At the LDA level, the S_{Te} defect in MnTe2 (manganese telluride) (space group Pa-3, no. 205) (1/16 substitution) shows a lattice constant a of 6.170 Å, a mean distance from the doped site to its 3 nearest neighbours of 2.368 Å and a change in volume per atom of -2.039 %. At the PBEsol level, a NiAs-type CuSn(11-20) slab (film thickness 8.2 Å) shows a density of states within about 0.2 eV of the Fermi level of 0.442 states/eV per atom. According to LDA, the (010) surface of Ge2SiN4 (space group P21/m) (4.6 Å film) (remark: doubtful: it includes the strain energy of another functional's geometry) has a surface energy of 2.67 J/m2. According to PW91, Ta2NbWCo12 intermetallic (space group I4/mmm, no. 139) (remark: doubtful: it includes the strain energy of another functional's geometry) has an energy of mixing from TaNbCo6 and TaWCo6 in the P4/mmm structure of -3.022 meV/atom. According to PBEsol, Ge2TeS (space group Pm) has a volume of 23.8 Å³/atom. According to HSE06, a thin (001)-oriented layer of ZrO2 (zirconium oxide) (thickness ~8 Å, S replacing the outermost O atoms) has an ionization potential of 7.26 eV. According to PBEsol, a Ti2N2O(0 1 0) slab (space group Cc, no. 9) (film thickness 10.2 Å) has an electron affinity of 4.71 eV. At the r2SCAN level, Sn3TiS4Se4 (space group C2/m, no. 12) shows a density of 4.761 g/cm³, a mean distance to the nearest neighbour of 2.561 Å, a lattice constant a of 12.61 Å, a lattice constant b of 7.693 Å, a lattice constant c of 7.322 Å and a β of the conventional cell of 123.6 °. At the PBEsol level, a (0 0 1) slab of Co2CuAl intermetallic (space group C2/c, no. 15) (film thickness 6.2 Å) shows a density of states within about 0.2 eV of the Fermi level of 1.035 states/eV per atom, a spin polarisation near the Fermi level of -56.79 % and a largest spin moment on one atom of 1.418 μB. According to LDA, a CuPt-ordered Ga2PAs(11-20) slab (space group R3m, no. 160) (film thickness 4.0 Å) has an ionization potential of 5.49 eV. According to PBE+D3(BJ), Ga2SeS (space group P3m1, no. 156) has a computed widest gap near the Fermi level of 1.127 eV and a computed gap between filled and empty levels of 1.127 eV. According to PBEsol, Cd substituting for Ga (site 1 of 4) in Ga4Al2N3P3 (space group P3m1) (1 in 12) has a lattice constant a of 3.491 Å, a lattice constant c of 17.54 Å, a mean distance from the doped site to its nearest neighbour of 2.209 Å and a change in volume per atom of 0.515 %. At the HSE06 level, a neutral Si vacancy in 2H-SiC (space group P63mc) (48-atom cell) shows a net spin moment of the cell of 2 μB and a largest spin moment on one atom of 0.317 μB. According to rSCAN, a wurtzite AlSb(11-20) slab (film thickness 10.9 Å) has a computed band gap of 1.43 eV. Experimentally, bulk AlSb (F-43m) has a band gap of 1.6 eV. According to PBE+D3(BJ), a two-dimensional structure of MoWS2Se2 (space group Cm, no. 8) (5 layers thick) has an electron affinity of 4.12 eV. According to PBEsol, a neutral Cu vacancy (site 2 of 2) in Cu3NbSe2S2 (space group Cmm2) (32-atom cell, from the pure elements) has a formation energy of 1.19 eV. According to PBE, a (0 1 0) slab of ZrTiSi4 (zirconium titanium silicide) (space group Amm2, no. 38) (film thickness 7.2 Å) has a surface energy of 1.90 J/m2. According to PBEsol, the neutral Ga_{i} defect in α-GaN (36-site supercell) has a largest shift of a host atom of 0.822 Å. According to PBEsol, the (100) surface of HfO2 (space group Pca21) (10.4 Å film) has an ionization potential of 7.18 eV. At the HSE06 level, a (11-20) slab of Ga2AlAs3 (gallium aluminum arsenide) (space group P3m1, no. 156) (film thickness 4.0 Å) shows an ionization potential of 5.78 eV. According to PBE, InGaAs2 (indium gallium arsenide) (space group C2, no. 5) has a shortest distance between two atoms of 2.503 Å. According to PBE, CrMoCN (space group P-6m2) has a density of states within about 0.4 eV of the Fermi level of 0.408 states/eV per atom. At the r2SCAN level, Nb4AsP3 (space group Cm, no. 8) shows a volume of 16.3 Å³/atom. According to SevenNet-0 (machine-learned potential), a neutral Hf-on-Zr antisite in HfTiZr2O8 (space group P-42m) (24-atom cell, from the pure elements) has a formation energy of -0.59 eV.